HfV₃Se₈ (space group #1) was studied in DFT (PBE), where its computed band gap equals 0.00 eV.

Measurements on HfSiO4 (amorphous) find a band gap of 6.0 eV. HfSiO4 (space group F-43m) was studied in DFT (r2SCAN), where its computed band gap equals 5.37 eV.

When PbHfO3 (perovskite, Pbam) is measured, the band gap is 3.4 eV (optical measurement). cubic lead hafnium oxide was studied in hybrid DFT (HSE06), where its computed band gap equals 3.48 eV.

Experiment gives CdCl2 (phase not stated) a band gap of 6.7 eV (35 K, approximate, onset of interband transition above exciton peak, reflectance). Within PBE0@PBE, cadmium dichloride (CdCl₂) (space group #164) is found to have a computed band gap of 5.59 eV.

Within DFT (LDA), ZrTi₂Cr₂N₅ (space group #160) is found to have a computed band gap of 0.00 eV.

Within RPBE, CoPtGe₂Si₂ (space group #166) is found to have a computed band gap of 0.00 eV.

zinc blende gallium bismide was studied in HSEsol, where its computed band gap equals 0.00 eV.

Experimentally, unstrained NbC (phase not stated) has a band gap of 0 eV (a metal, no gap). NbC (space group F-43m) (+0.75% uniaxial strain along [111]) was studied in DFT (r2SCAN), where its computed band gap equals 0.00 eV.

As measured, unstrained SnO2 (P42/mnm) has a band gap of 3.6 eV (300 K, optical). rutile tin(IV) oxide (space group #136) (+2% (001) biaxial strain, out-of-plane dimension fixed) was studied in GLLB-SC, where its computed band gap equals 2.19 eV.

When MgZnO2 (alloy, P63mc) is measured, the band gap is 4.5 eV (film). MgZnO₂ (space group #8) was studied in HSE06@PBE, where its computed band gap equals 3.71 eV.

Within PBEsol0, Pb2ZrTiO6 (space group Pmm2) is found to have a computed band gap of 4.04 eV.

As measured, Te (P3121) has a band gap of 0.34 eV (crystalline Te). tellurium-I was studied in r²SCAN+D3(BJ), where its computed band gap equals 0.31 eV.

Sc₃InN₄ (space group #12) was studied in revPBE, where its computed band gap equals 1.03 eV.

WNb3Se7Te (space group P3m1) (+1.5% biaxial strain in the (0001) plane) was studied in vdW-DF2, where its computed band gap equals 0.00 eV.

In experiments on Al2SiO5 (Pnma), the band gap is 9.1 eV (single crystal, XPS valence edge plus core-level electron energy loss onset). sillimanite (Al₂SiO₅) was studied in DFT (PBE), where its computed band gap equals 5.09 eV.

Ni₄SiGe₃ (space group #6) was studied in DFT (LDA), where its computed band gap equals 0.00 eV.

Cs₂TlBiBr₆ (space group #225) (under biaxial strain of -2.4% in the (001) plane) was studied in HSE06@PBE, where its computed band gap equals 1.90 eV.

Experimentally, unstrained Cs2LiYCl6 (Fm-3m) has a band gap of 7.5 eV (estimate from optical spectroscopy). Within DFT (PBE), elpasolite caesium lithium yttrium chloride (space group #225) (under biaxial strain of +0.5% in the (110) plane) is found to have a computed band gap of 4.94 eV.

Within DFT (PBE), ScFe₆Ge₆ (space group #191) (ISPIN = 1) is found to have a computed band gap of 0.00 eV.

Within DFT (LDA), SrSnBr₄ (space group #129) is found to have a computed band gap of 2.32 eV.

Within HSE06@PBE, Sn₃GeO₈ (space group #12) (under biaxial strain of +3% in the (001) plane) is found to have a computed band gap of 2.26 eV.

Within DFT (LDA), ZnSnS2 (space group P4mm) (on the lattice of CdSnS2) is found to have a computed band gap of 0.00 eV.

Cd₃S₂Se (space group #156) (under biaxial strain of -3% in the (0001) plane) was studied in PBE0@PBE, where its computed band gap equals 2.14 eV.

Within DFT (PBEsol), MgCdB₄H₁₆ (space group #35) is found to have a computed band gap of 4.40 eV.